Calculated properties

Q: What does DFT (PBEsol) give for CaMg₂Sb₂ (space group P3̄m1, trigonal)?
A: The formation enthalpy is -0.73 eV per atom.

Task: estimate the DFT (PBEsol) result for LiNa3I4 (space group I-42m).
Answer: formation enthalpy -1.34 eV per atom

Q: What does RPA@r²SCAN give for HfZrZn₂ (space group Fm3̄m, cubic)?
A: The formation enthalpy is -0.23 eV per atom.

Task: estimate the DFT (r2SCAN) result for Be₂Zn₂Te₃Se (space group C2, monoclinic).
Answer: formation enthalpy -0.59 eV per atom

Q: What does DFT (r2SCAN) give for ScPtCu (space group Cmcm)?
A: The formation enthalpy is -0.88 eV per atom.

Q: What does HSE06+D3(BJ) give for Pt₂Se₃Te (space group P3m1, trigonal)?
A: The formation enthalpy is -0.46 eV per atom.

Task: estimate the SevenNet-l3i5 (machine-learned potential) result for Ir₂Co₄AlGa₅ (space group I4/mmm, tetragonal).
Answer: formation enthalpy -0.39 eV per atom

Task: estimate the r²SCAN+rVV10 result for Ca₂LaO₂ (space group R3̄m, rhombohedral).
Answer: formation enthalpy -2.44 eV per atom

Q: What does BEEF-vdW give for SnMgSe2 (space group P63mc)?
A: The formation enthalpy is -0.78 eV per atom.

Task: estimate the r²SCAN+SOC result for Zr2AuAl3 (space group R-3m).
Answer: formation enthalpy -0.71 eV per atom

Task: estimate the mBEEF result for ZnPtSb (space group F4̄3m, cubic).
Answer: formation enthalpy -0.57 eV per atom

Q: What does PET-MAD-S 1.6 (machine-learned potential) give for AgAuSn₄Bi₆ (space group P1, triclinic)?
A: The formation enthalpy is 0.13 eV per atom.

Task: estimate the PET-OMat-S+D3(BJ) (machine-learned potential) result for Li₂MgH₄ (space group I4/mmm, tetragonal).
Answer: formation enthalpy -0.24 eV per atom

Q: What does MACE-MPA-0+D3(BJ) (machine-learned potential) give for MgCd₅Te₆ (space group R3, rhombohedral)?
A: The formation enthalpy is -0.43 eV per atom.

Task: estimate the r²SCAN+D4 result for barium indium oxide (space group I4̄2m, tetragonal).
Answer: formation enthalpy -2.29 eV per atom

Q: What does OFR2 give for WMoGe₄ (space group Cmmm, orthorhombic)?
A: The formation enthalpy is -0.02 eV per atom.

Q: What does DFT-LDA give for Sr₂AlO₃H (space group I4mm, tetragonal) (remark: doubtful: it includes the strain energy of another functional's geometry)?
A: The formation enthalpy is -2.80 eV per atom.

Task: estimate the PET-OMAD-S (machine-learned potential) result for Y₂CuAgSn (space group Amm2, orthorhombic).
Answer: formation enthalpy -0.50 eV per atom

Q: What does DFT (PBEsol) give for GeSi9 (space group R3m)?
A: The formation enthalpy is 0.00 eV per atom.

Q: What does DFT (r2SCAN) give for Hg₄SSe₂Te (space group Pmm2, orthorhombic)?
A: The formation enthalpy is -0.22 eV per atom.

Q: What does DFT-LDA give for AgAuNi10 (space group C2/m) (remark: doubtful: it includes the strain energy of another functional's geometry)?
A: The formation enthalpy is 0.14 eV per atom.

Q: What does r²SCAN+D3(BJ) give for Cs₂BaCa₂Se₄ (space group C2/m, monoclinic) (remark: doubtful: it includes the strain energy of another functional's geometry)?
A: The formation enthalpy is -1.89 eV per atom.

Task: estimate the r²SCAN+SOC result for Cd₃Zn₂Se₄Te (space group Imm2, orthorhombic) (remark: doubtful: it includes the strain energy of another functional's geometry).
Answer: formation enthalpy -0.72 eV per atom

Q: What does DFT-LDA give for HfTiO4 (space group I41md) (remark: doubtful: it includes the strain energy of another functional's geometry)?
A: The formation enthalpy is -3.63 eV per atom.
In the lab, HfTiO4 (orthorhombic alpha-PbO2 type, disordered, Pbcn) shows a formation enthalpy of -2034 kJ/mol (powder, 298 K, oxide-melt solution calorimetry with tabulated oxide enthalpies).

Task: estimate the optPBE-vdW result for Sn2S3Se (space group C2/m).
Answer: formation enthalpy -0.45 eV per atom

Task: estimate the r²SCAN+rVV10 result for Sc₄Ga₃N₇ (space group R3m, rhombohedral).
Answer: formation enthalpy -1.38 eV per atom

Task: estimate the DFT-LDA result for Sn₂Ge₃C (space group Cm, monoclinic) (remark: doubtful: it includes the strain energy of another functional's geometry).
Answer: formation enthalpy 0.36 eV per atom

Q: What does DFT-LDA give for FeMn₄ (space group I4/m, tetragonal) (remark: not the ground state; doubtful)?
A: The formation enthalpy is 0.01 eV per atom.

Task: estimate the DFT (r2SCAN) result for In₂B₂P₃Sb (space group R3m, rhombohedral).
Answer: formation enthalpy 0.05 eV per atom

Task: estimate the RPA@r²SCAN result for ScIrSi₃ (space group I4mm, tetragonal) (remark: doubtful: it includes the strain energy of another functional's geometry).
Answer: formation enthalpy -0.54 eV per atom

Q: What does SevenNet-0 (machine-learned potential) give for Ti₄CuGaC₂ (space group P6̄m2, hexagonal)?
A: The formation enthalpy is -0.70 eV per atom.

Task: estimate the hybrid DFT (HSE06) result for CsLiSe (space group P4₂/mmc, tetragonal).
Answer: formation enthalpy -0.83 eV per atom